Computed values

CdSnGe2O7 (Imma), neutral O vacancy (site 1 of 4), 44-atom cell / HSE06 hybrid DFT / computed largest eigenvalue gap in the neighborhood of the Fermi level: 1.556 eV / computed energy gap between occupied and unoccupied states: 1.556 eV
K2CdP2O7 (C2/c), F substituting for O (site 3 of 4), 1 in 14 / r2SCAN meta-GGA / computed largest eigenvalue gap in the neighborhood of the Fermi level: 3.219 eV / computed energy gap between occupied and unoccupied states: 0.000 eV
KTlCl₂ (#166) / DFT-LDA / computed largest eigenvalue gap in the neighborhood of the Fermi level: 3.387 eV / computed energy gap between occupied and unoccupied states: 3.387 eV
K₃SiTe₃ (#12), neutral tellurium monovacancy (7-fold site), 28-atom cell / mTASK / computed largest eigenvalue gap in the neighborhood of the Fermi level: 2.857 eV / computed energy gap between occupied and unoccupied states: 2.857 eV
YAgSSe (Cmm2) / DD-r2SCANH / computed largest eigenvalue gap in the neighborhood of the Fermi level: 1.972 eV / computed energy gap between occupied and unoccupied states: 1.972 eV
Ga₈Se₃S₅ (#1), neutral selenium monovacancy (site 1 of 3), 32-atom cell / PBE0 / computed largest eigenvalue gap in the neighborhood of the Fermi level: 1.599 eV / computed energy gap between occupied and unoccupied states: 1.599 eV
Ba2InO3Br (P4/nmm), neutral O vacancy (next to 1 In), 28-atom cell / HSE06 hybrid DFT / computed largest eigenvalue gap in the neighborhood of the Fermi level: 1.049 eV / computed energy gap between occupied and unoccupied states: 1.049 eV
K₂WO₃S (#12), neutral oxygen monovacancy (2-fold site), 28-atom cell / r2SCAN+rVV10 / computed largest eigenvalue gap in the neighborhood of the Fermi level: 1.918 eV / computed energy gap between occupied and unoccupied states: 1.918 eV
YSc₂Ga₃N₆ (#12) / r2SCAN meta-GGA / computed largest eigenvalue gap in the neighborhood of the Fermi level: 1.859 eV / computed energy gap between occupied and unoccupied states: 1.859 eV
indium sesquitelluride (#1) / HSE06+D3(BJ) (remark: doubtful: the step to a band edge, which was taken from another method's bands, may not hold here) / computed largest eigenvalue gap in the neighborhood of the Fermi level: 0.911 eV / computed energy gap between occupied and unoccupied states: 0.911 eV [experiment: In2Te3 (defect zincblende, F-43m): band gap 1.12 eV]
wurtzite-stannite copper zinc tin sulphide, niobium atom occupying a tin lattice site, 1 in 4 / HSE06 hybrid DFT (remark: doubtful) / computed largest eigenvalue gap in the neighborhood of the Fermi level: 1.058 eV
lutetium disilicate (#11), phosphorus atom occupying an oxygen lattice site (site 5 of 5), 1 in 28 / r2SCAN meta-GGA / computed largest eigenvalue gap in the neighborhood of the Fermi level: 2.019 eV / computed energy gap between occupied and unoccupied states: 1.109 eV [experiment: undoped Lu2Si2O7 (C2/m): optical gap 7.15 eV (10 K, exciton peak in synchrotron VUV luminescence excitation)]
Hg3Zn4Te7 (Cm) / HSE06 hybrid DFT / computed largest eigenvalue gap in the neighborhood of the Fermi level: 0.901 eV / computed energy gap between occupied and unoccupied states: 0.901 eV
PdTl2Cl6 (Fm-3m) / PBE0 / computed largest eigenvalue gap in the neighborhood of the Fermi level: 2.960 eV / computed energy gap between occupied and unoccupied states: 2.960 eV
PbSn4S5 (I4) / TM / computed largest eigenvalue gap in the neighborhood of the Fermi level: 0.457 eV / computed energy gap between occupied and unoccupied states: 0.457 eV
polar orthorhombic hafnium(IV) oxide (#29), yttrium atom occupying a hafnium lattice site, 25% Y / r2SCAN+D3(BJ) / computed largest eigenvalue gap in the neighborhood of the Fermi level: 4.643 eV / computed energy gap between occupied and unoccupied states: 0.000 eV [experiment: undoped HfO2 (phase not stated): band gap 5.5 eV (approximate)]
fergusonite LuNbO4 (C2/c), Sb substituting for Lu, 25% Sb / HSE12s / computed largest eigenvalue gap in the neighborhood of the Fermi level: 3.528 eV / computed energy gap between occupied and unoccupied states: 3.528 eV
RhPCl₂, silicon atom occupying a phosphorus lattice site in a sheet, 1 in 9 / AM05 / computed largest eigenvalue gap in the neighborhood of the Fermi level: 1.547 eV / computed energy gap between occupied and unoccupied states: 0.000 eV
double perovskite Sr2AlTaO6 (Fm-3m), In substituting for Sr, 25% In / r2SCAN meta-GGA (remark: doubtful) / computed largest eigenvalue gap in the neighborhood of the Fermi level: 1.232 eV
KAuSe₂ (#127) / r2SCAN meta-GGA / computed largest eigenvalue gap in the neighborhood of the Fermi level: 1.040 eV / computed energy gap between occupied and unoccupied states: 1.040 eV
Zr₃GeO₈ (#121), tellurium atom occupying a germanium lattice site, 1 in 4 / GGA-PBEsol / computed largest eigenvalue gap in the neighborhood of the Fermi level: 2.537 eV / computed energy gap between occupied and unoccupied states: 2.537 eV
Sc₃In₃Al₂N₈ (#156) / HSE06 hybrid DFT / computed largest eigenvalue gap in the neighborhood of the Fermi level: 2.780 eV / computed energy gap between occupied and unoccupied states: 2.780 eV
AuO (I41/a) / GGA-PBEsol / computed largest eigenvalue gap in the neighborhood of the Fermi level: 0.388 eV / computed energy gap between occupied and unoccupied states: 0.388 eV
half-Heusler HfIrSb / HISS / computed largest eigenvalue gap in the neighborhood of the Fermi level: 1.852 eV / computed energy gap between occupied and unoccupied states: 1.852 eV